Simulation summary

Q: What does GGA-PBEsol give for NiCoO2 (space group R-3m) ((0001) in-plane biaxial strain of -1.2%)?
A: The net magnetic moment is 0.25 μB per atom.

Task: estimate the GGA-PBEsol result for AlIn2As3 (space group P3m1).
Answer: bulk modulus 61 GPa

Task: estimate the PET-OMat-S (machine-learned potential) result for Cr3Si-type V3As ((110) in-plane biaxial strain of +1%).
Answer: volume 13.4 Å³ per atom

Q: What does RPBE give for rock-salt CrN (space group Fm-3m) (remark: not the ground state)?
A: The density of states within about 0.2 eV of the Fermi level is 0.960 states/eV per atom, the mean Fermi velocity is 2.181 10⁵ m/s, the spin polarisation near the Fermi level is 75.74 %, the shear modulus (Hill average) is 115.7 GPa, the Young's modulus (Hill average) is 292.5 GPa and the elastic constant C11 is 376.1 GPa.
In experiments on it, the Young's modulus is 400 GPa (298 K). In experiments on CrN (Fm-3m), the C11 is 540 GPa (film, X-ray diffraction strain analysis of a polycrystalline coating).

Q: What does r2SCAN+D3(BJ) give for rhombohedral CsGeBr3 (+0.75% [0001]/[11-20] shear strain)?
A: The hole mass (harmonic mean over directions) is 0.066 m_e.

Task: estimate the GGA-PBEsol result for a sheet of WSSe (remark: doubtful).
Answer: electron affinity 3.99 eV

Q: What does DFT-LDA give for a two-dimensional structure of VSSe?
A: The net magnetic moment is 0.14 μB per atom.

Task: estimate the PW91 result for CdAs2 (space group I4122).
Answer: volume 26.7 Å³ per atom

Q: What does rSCAN give for AlCoLa2O6 (space group P4/mmm)?
A: The net magnetic moment is 0.20 μB per atom.

Q: What does PBE+D3(BJ) give for 2H-WSe2 (space group P63/mmc) ((0001) in-plane biaxial strain of -2%)?
A: The lowest optical phonon at the zone centre (negative if imaginary) is 27.80 cm⁻¹.

Task: estimate the GGA-PBEsol result for 4H-SiC (space group P63mc) (+4.5% biaxial strain in the (0001) plane).
Answer: static dielectric constant 11.1
Experiment gives SiC (4H, P63mc) a static permittivity of 10 (298 K, undoped).

Q: What does GGA-PBEsol give for CuAl3 (space group P63/mmc) (on the lattice of IrAl3)?
A: The density of states within about 0.2 eV of the Fermi level is 0.427 states/eV per atom.